SrMnSn (P4/nmm): theory against experiment

Lattice constant a: calculated: r2SCAN 4.677 Å; r2SCAN+rVV10 4.653 Å | experiment: 4.659 Å (diffraction); 4.65 Å (diffraction)
Volume: calculated: GAM 29.75 Å³/atom; r2SCAN+rVV10 27.61 Å³/atom; CHGNet 0.3.0 (machine-learned potential) 28.31 Å³/atom; rVV10 27.51 Å³/atom; r2SCAN 28.06 Å³/atom; PBEsol 26.26 Å³/atom | experiment: 28.01 Å³/atom (diffraction)
Lattice constant c: calculated: r2SCAN 7.692 Å; r2SCAN+rVV10 7.65 Å | experiment: 7.743 Å (diffraction)